[GGA-PBE] Lu2InAl2As(010) surface in Amm2, 6.3 Å thick: WF = 4.0 eV
[LDA] TaGeSi(010) surface in Fdd2, 10.9 Å thick: WF = 4.6 eV
[GGA-PBE] L10 NiFe(110) surface in P4/mmm, 7.0 Å thick: WF = 4.3 eV
[optB88-vdW] orthorhombic PtSi in Pnma, (100) surface, 11.2 Å film: WF = 5.2 eV; vs experiment: PtSi (Pnma): work function 5.4 eV (approximate mid-value of reported values)
[GGA-PBEsol] MnAu4(110) surface in I4/m, 4.6 Å thick: WF = 5.1 eV
[LDA] CdI2-type titanium ditelluride, freestanding sheet, 5 monolayers: WF = 5.1 eV; vs experiment: TiTe2 (1T-CdI2 type, P-3m1): work function 5.5 eV ((001) face, very-low-energy electron diffraction)
[r²SCAN] RuNiAl2(110) surface in P4/mmm, 6.3 Å thick: WF = 4.8 eV
[GGA-PBEsol] Ni3Sn2Sb2(001) surface in C2/m, 5.0 Å thick: WF = 4.5 eV
[RPBE] vanadium diselenide (VSe2), freestanding sheet, in-plane strain εxx = εyy = +1.5% (remark: not the ground state): WF = 4.8 eV
[LDA] WMoO6 in Amm2, freestanding sheet, 3 monolayers (remark: doubtful): WF = 8.3 eV
[GGA-PBE] Co3Ag(100) surface in I4/mmm, 5.5 Å thick: WF = 4.6 eV
[GGA-PBE] NbAsP(100) surface in C2/m, 12.1 Å thick: WF = 4.6 eV
[r2SCAN+rVV10] beta-diantimony tetroxide(001) surface in C2/c, 9.2 Å thick: WF = 5.3 eV
[optB88-vdW] VWSi4 in Cmmm, (010) surface, 7.8 Å film: WF = 4.5 eV
[r2SCAN+rVV10] HfSnSe4 in P2/m, freestanding sheet, 2 monolayers: WF = 6.2 eV
[GGA-PBEsol] Sc4COCl4, neutral Vac(Sc) center (next to 1 C, 3 Cl and 2 O) in a sheet, 20-atom host supercell (remark: doubtful): WF = 5.1 eV
[r²SCAN] full-Heusler TiAlRu2(110) surface, 6.4 Å thick: WF = 4.6 eV
[LDA] hcp titanium(10-10) surface, 10.1 Å thick: WF = 3.9 eV; vs experiment: Ti (P63/mmc): work function 4.33 eV (clean surface in vacuum)
[vdW-DF-cx] WSTe in P6_3mc, freestanding sheet, 3 monolayers (remark: doubtful): WF = 3.2 eV
[GGA-PBEsol] HfZrSn2Se8, freestanding sheet: WF = 5.9 eV
[GGA-PBEsol] Pd2Ga(001) surface in Pnma, 7.8 Å thick: WF = 4.6 eV
[GGA-PBEsol] alpha-TiO in C2/m, (100) surface, 9.7 Å film: WF = 2.7 eV; vs experiment: TiO (phase not stated): work function 4.7 eV (photoemission spectroscopy)
[rev-vdW-DF2] WGeSi(110) surface in I4mm, 13.8 Å thick: WF = 4.6 eV
[LDA] In4Te3 in R-3m, (10-11) surface, 3.7 Å film: WF = 4.5 eV
[GGA-PBEsol] hcp nickel(10-10) surface in P6_3/mmc, 10.6 Å thick: WF = 5.1 eV; vs experiment: Ni (fcc, Fm-3m): work function 5.15 eV
[GGA-PBE] FeCoNi, (001) film, about 12 Å thick (on the ordered crystal's own axes): WF = 5.0 eV
[PBE+D3(BJ)] HfTeS2 in P2_1/m, freestanding sheet, 1-layer-thick film: WF = 4.6 eV
[GGA-PBE] Hf2CSi(100) surface in Pmn2_1, 9.6 Å thick: WF = 4.1 eV
[revPBE] CsCl-type VMn(110) surface, 4.0 Å thick (remark: doubtful): WF = 4.5 eV
[GGA-PBE] marcasite-type copper diselenide(100) surface, 15.0 Å thick: WF = 5.0 eV
[PW91] lithium tantalate (LiTaO3) in Cmcm, (010) surface plane, 7.5 Å thick: WF = 5.4 eV
[r2SCAN+rVV10] HfTa2C3(001) surface in Immm, 19.2 Å thick: WF = 4.3 eV